Calculated properties

With MACE-MPA-0 (machine-learned potential), we obtain for Ir2Pd3 (Immm) a V/N of 14.8 Å³ per atom.

Measurements on unstrained ScAlO3 (perovskite, Pnma) find a density of 4.28 g/cm³. Calculations on rhombohedral ScAlO3 (scandium aluminum oxide) (R32) (biaxially strained by -1.5% in the (10-10) plane) with GGA-PBE yield a lattice parameter c of 13.47 Å, a density of 3.954 g cm⁻³, a ⟨dNN⟩ of 1.947 Å, a min. Sc–1NN distance of 2.006 Å, a maximum first-shell Sc–neighbour separation r_max of 2.232 Å and an εzz (z normal to the (10-10) plane) of 1.169 %.

Calculations on cubic MgAgN (magnesium silver nitride) (F-43m) with PET-OMat-S (machine-learned potential) yield a lowest zone-center optical phonon frequency (negative if imaginary) of 125.8 cm-1.

Calculations on hexagonal TiNbAlC (titanium niobium aluminum carbide) (P6_3mc) with PET-MAD-S 1.6 (machine-learned potential) yield an enthalpy of formation of -0.75 eV per atom.

Calculations on tetragonal Sc4CuAgAl2 intermetallic (P4/mmm) (biaxially strained by -1% in the (001) plane) with LDA yield a cell parameter a of 4.618 Å, a lattice parameter c of 6.757 Å, a density of 4.670 g cm⁻³, a ⟨dNN⟩ of 2.843 Å, a min. Ag–1NN distance of 2.898 Å and a maximum first-shell Ag–neighbour separation r_max of 2.898 Å.

With MACE-MPA-0 (machine-learned potential), we obtain for monoclinic NiPtCd2Al8 intermetallic (P2/m) (biaxially strained by +1.5% in the (001) plane) a V/N of 18.9 Å³ per atom.

Experimentally, Ba2In2O5 (Ima2) has an optical gap of 2.94 eV (at an unstated temperature, by diffuse reflectance spectroscopy, on a polycrystal). Calculations on orthorhombic Ba2In2O5 with HSE06@PBE yield a computed E_gap of 2.09 eV.

Calculations on B2 LiMg (Pm-3m) with LDA yield a V/N of 18.9 Å³ per atom.

With GGA-PBEsol, we obtain for sapphire (Al2O3) (remark: doubtful) a hole conductivity effective mass (directional harmonic mean) of 1.220 m_0.

As measured, unstrained SiO2 (C2221) has a volume of 15.08 Å³/atom (diffraction). With Vashishta (force field), we obtain for orthorhombic tridymite (SiO2) (C222_1) (biaxially strained by -0.8% in the (100) plane) a V/N of 14.2 Å³ per atom.

With GGA-PBEsol, we obtain for tetragonal RuNiAl2 intermetallic (P4/mmm) a V/N of 12.5 Å³ per atom.

Calculations on tetragonal Ba3RhSbO7 (I4mm) with optB88-vdW yield a V/N of 15.6 Å³ per atom.